Crystal	Symmetry	System	Functional	Remark	Result	measured
w-InN	-	-	PBEsol on HSE06 bands+SOC	-	electron mobility (directional average, 300 K) 6073 cm²/(V s); μ_e in the basal plane at 300 K 6246 cm²/(V s); μ_e,∥c (300 K) 5727 cm²/(V s); longitudinal electron mobility (parallel to stress, 300 K) 6246 cm²/(V s); electron mobility μ_e at 300 K averaged over directions normal to the stress axis 5986 cm²/(V s); Tr(μ_h)/3 at T = 300 K 54.29 cm²/(V s)	electron mobility = 3200 cm²/(V s) (wurtzite, 298 K, low doping), hole mobility = 30 cm²/(V s) (wurtzite, 300 K)
GeTiO4	Pmma	in the HfTiO4 lattice	HSE06	-	computed lowest direct band-gap energy E_dir 3.633 eV	-
chalcopyrite BeSiN2	-	+0.75% (100) biaxial strain	HSE06	-	computed lowest direct band-gap energy E_dir 4.899 eV	-
ZrRb2Cl6	R-3	+1.2% (11-20) biaxial strain	r2SCAN+D3(BJ)	-	volume 29.0 Å³/atom	unstrained ZrRb2Cl6 (Fm-3m): volume = 29.29 Å³/atom (diffraction)
L21 InPd2Ti	-	-	PET-OMAD-S (machine-learned potential)	-	bulk modulus 151 GPa	-
B6NP5	Pmm2	-	PBEsol	-	E_f -0.39 eV per atom	-
LiK2Sb	F-43m	-	PBEsol	doubtful	mean clamped-ion dielectric constant 7.616; orientationally averaged refractive index in the long-wavelength limit 2.760	-
Be2MgN2	P-3m1	-	HSE06	-	computed lowest direct band-gap energy E_dir 6.575 eV	-
CoRuVSi3	R3m	-2% (0001) biaxial strain	PBEsol	-	density of states within about 0.2 eV of the Fermi energy 0.593 states/eV per atom; ΔE vs. the undeformed cell 10.61 meV per atom; average in-plane normal stress (+ tensile, − compressive) -6.458 GPa	-
AlTi5	Cmmm	-	PBEsol	-	volume 16.3 Å³/atom	-
base-centered orthorhombic (BCO) TiNi	-	-0.5% (001) biaxial strain	PBEsol	without LO-TO splitting	maximum zone-center phonon frequency (no LO-TO splitting) 256 cm^-1	-
GaHgAsS	R3m	-	PBEsol	-	volume 23.8 Å³/atom	-